Ti3S2SeTe3 in R3, rhombohedral / PET-OMat-S (machine-learned potential) (remark: doubtful: it includes the strain energy of another functional's geometry) / energy of formation: -1.0 eV per atom
ScNiNO in Pmmm, orthorhombic, neutral O interstitial, 32-atom cell, from the pure elements / r2SCAN / defect formation energy: 0.8 eV
GeSi2N4 in P21/m, monoclinic, Ga dopant on a Si site (site 2 of 2), 25% Ga / DD-r2SCANH / computed widest gap near the Fermi level: 4.333 eV / computed gap between filled and empty levels: 0.000 eV
AgCu5Zn4 (101) in P4/mmm, tetragonal, 5.7 Å film / HSE06 / work function: 4.1 eV
Ba2AlTe4 in P21/m, neutral Te vacancy (site 3 of 3), 28-atom cell, from the pure elements / PBEsol (remark: doubtful: the k-mesh, or the interpolation on it, may be too coarse) / defect formation energy: 1.0 eV
AlB3N4 in P-43m, cubic, neutral Al vacancy, 64-atom cell, from the pure elements / LDA (remark: doubtful: it includes the strain energy of another functional's geometry) / defect formation energy: 7.2 eV
Ca2LaCu in P4mm, tetragonal / PBEsol / elastic constant C13: 18.68 GPa / elastic constant C33: 36.68 GPa / elastic constant C44: 16.95 GPa / Poisson's ratio (Hill average): 0.263 / longitudinal speed of sound in a polycrystal: 3.528 km/s / transverse speed of sound in a polycrystal: 2.001 km/s
In3Al2N2P3 (100) in Imm2, orthorhombic, 5.6 Å film / HSE12s / ionization potential: 5.3 eV
Ca2HfThBr12 in Pmm2, orthorhombic / SevenNet-0+D3(BJ) (machine-learned potential) / bulk modulus: 24 GPa
MgGa2SnN4 in Pm, monoclinic, neutral O interstitial, 32-atom cell, from the pure elements / SCAN (remark: doubtful: it includes the strain energy of another functional's geometry) / defect formation energy: 0.5 eV
Li2SrAg2P2 in R-3m, (10-11) surface, 3.7 Å film / r2SCAN / mean distance to the nearest neighbour: 2.472 Å / distance between the film's outermost nuclei: 4.077 Å / shortest distance between two atoms: 2.318 Å
ScPt5Pd2 in C2/m, Au substituting for Pt (next to 8 Pt and 4 Sc), 1 in 20 / HSE06 / substitution energy: 0.8 eV
Y3Ni2AuIn3 (10-10) in P-62m, hexagonal, 19.5 Å film / HISS (remark: doubtful: it includes the strain energy of another functional's geometry) / surface energy: 1.4 J/m²
La6CN2 (110) in P-1, triclinic, 12.4 Å film / PBEsol (remark: doubtful: the cells may differ in a second way, such as a distortion that only some of them made, so their differences needn't come from the stated change) / density of states within about 0.2 eV of the Fermi level: 1.111 states/eV per atom
CaHgO2 (11-20) in P63/mmc, hexagonal, 7.1 Å film / LDA / electron affinity: 3.0 eV
HgZnCd2S4 in Amm2, orthorhombic / HSE06 / computed band gap: 1.6 eV
stannite Cu2HgSnSe4 in I-42m, tetragonal, Nb dopant on a Sn site, 1 in 4 / r2SCAN50 / computed widest gap near the Fermi level: 2.839 eV / computed gap between filled and empty levels: 2.839 eV / net spin moment of the cell: 1 μB / largest spin moment on one atom: 0.753 μB [observed: undoped Cu2HgSnSe4 (stannite, I-42m): band gap 0.17 eV (300 K, direct)]
Cd2ZnS2Te in Cm / BEEF-vdW / mean electron mass: 0.10 electron masses
hexagonal perovskite Ba5Nb4O15, Ga dopant on a Nb site (3-fold site), 1 in 4 / DSH / computed gap between filled and empty levels: 2.322 eV / net spin moment of the cell: 2 μB / largest spin moment on one atom: 0.606 μB
CaTaNO2 in I4/mcm, tetragonal / PBEsol / bulk modulus: 196 GPa
Mn4AlC2As (11-20) in P-6m2, hexagonal, 5.8 Å film / PBEsol / surface energy: 2.1 J/m²
Ta2Nb5V5 in P2/m, monoclinic / optPBE-vdW / energy of formation: 0.1 eV per atom
VIr3 in Pm-3m, Mn substituting for V, 1 in 8 / HSE06 / density of states within about 0.4 eV of the Fermi level: 0.391 states/eV per atom / spin polarisation near the Fermi level: 19.15 % / net spin moment of the cell: 4.518 μB / largest spin moment on one atom: 4.121 μB
CeIrSn in P-62m, Fe substituting for Ir (next to 3 Ce and 6 Sn), 1 in 9 / PBEsol / net spin moment of the cell: 0.000 μB / largest spin moment on one atom: 0.000 μB
Li3BaTa4O12 in Im-3, cubic, neutral Li vacancy, 40-atom cell, from the pure elements / PET-MAD-S 1.6 (machine-learned potential) / defect formation energy: 1.1 eV
Ti2Cl3I3 in Amm2, orthorhombic, neutral Cl-on-I antisite (site 1 of 2), 32-atom cell / rVV10 / density of states within about 0.4 eV of the Fermi level: 0.917 states/eV per atom / spin polarisation near the Fermi level: 6.60 % / net spin moment of the cell: 0.461 μB / largest spin moment on one atom: 0.077 μB
wurtzite GaN in P63mc, hexagonal, Cl dopant on a N site, 25% Cl / r2SCAN / lattice constant a: 3.184 Å / lattice constant c: 6.576 Å / mean distance from the doped site to its 4 nearest neighbours: 2.935 Å / change in volume per atom: 26.96 %
WSSe in Pnma / HISS / computed smallest direct gap: 2.013 eV / hole mass (harmonic mean over directions): 0.655 m_e [observed: WSSe (alloy, P63/mmc): optical gap 1.77 eV (1 layer, micro-photoluminescence peak)]
RhPd3Ge4 in Pm, neutral Ge vacancy (site 2 of 4), 32-atom cell / HSE06 / density of states within about 0.4 eV of the Fermi level: 0.266 states/eV per atom
Zr8Cu in I4/mmm, (001) surface, 8.4 Å film / r2SCAN+D3(BJ) / work function: 3.6 eV
In2Se in C2/m, monoclinic, Cd dopant on an In site (next to 4 In and 2 Se), 1 in 16 / HSE06 / substitution energy: 0.0 eV
TaW2Mo4 in I4mm, tetragonal, neutral W-on-Ta antisite, 35-atom cell, from the pure elements / PBEsol / defect formation energy: 0.4 eV